Task: estimate the Tersoff (force field) result for SiGe (P$\bar{3}$m1) (-4.5% [0001] uniaxial strain, lateral dimensions fixed).
Answer: lowest zone-center optical phonon frequency (negative if imaginary) 78.39 1/cm

Q: What does r2SCAN meta-GGA give for TiTa$_{2}$W$_{2}$C$_{5}$ (Imm2)?
A: The ΔE$_{f}$ is -0.45 eV/atom.

Task: estimate the r2SCAN meta-GGA result for ScGaO$_{3}$ (C2/m) (remark: doubtful: it includes the strain energy of another functional's geometry).
Answer: ΔE$_{f}$ -2.90 eV/atom

Q: What does rSCAN give for ScMg$_{2}$Se$_{3}$F (P$\bar{6}$m2)?
A: The average volume per atom is 18.3 Å3/atom.

Q: What does DFT (PBE) give for CoPt3GeSi3 (Pm) (-2% biaxial strain in the (010) plane)?
A: The unit cell dimension a is 5.398 Å, the unit-cell parameter b is 3.653 Å, the c lattice constant is 5.885 Å, the density ρ is 11.46 g/cm^3, the average nearest-neighbour interatomic distance is 2.377 Å and the shortest Ge nearest-neighbour distance is 2.365 Å.

Task: estimate the DFT (PBEsol) result for D019 MgCd3 (P63/mmc).
Answer: N(E$_{F}$) 0.315 states/eV per atom

Task: estimate the DFT (PBE) result for Co$_{3}$PdTe$_{4}$ (P2/m) (-2.4% (100) biaxial strain) (remark: doubtful).
Answer: electronic DOS in a window of about ±0.2 eV centered on the Fermi energy 0.931 states/eV per atom, energy relative to the unstrained structure 12.77 meV/atom and mean biaxial stress (tension positive) -4.354 GPa

Q: What does r2SCAN meta-GGA give for tetragonal WO3 (P4/ncc)?
A: The density ρ is 7.079 g/cm^3, the average nearest-neighbour interatomic distance is 1.830 Å, the unit cell dimension a is 5.245 Å, the c lattice constant is 7.909 Å and the min. NN distance for W is 1.757 Å.
Experiment gives WO3 (P4/ncc) a = 5.288, c = 7.863 Å (diffraction). Experiment gives WO3 (P21/c) a density of 7.16 g/cm³ (crystalline, approximate).

Task: estimate the DFT (PBE) result for CdZnO$_{2}$ (Cm) (uniaxially strained by +0.5% along [010]).
Answer: longest O bond length in the first coordination shell 2.225 Å and avg. transverse strain ε$_{T}$ -0.182 %

Task: estimate the DFT (PBE) result for TiSiC$_{2}$ (P6$_{3}$mc) (uniaxially strained by -3% along [1$\bar{1}$00]).
Answer: CBM effective mass 0.40 m₀

Task: estimate the PET-OMat-S+D3(BJ) (machine-learned potential) result for Cu$_{2}$PbTiSe$_{4}$ (I$\bar{4}$).
Answer: average volume per atom 24.5 Å3/atom

Task: estimate the DFT (PBEsol) result for WCoPtNi (Pmmm).
Answer: average volume per atom 12.7 Å3/atom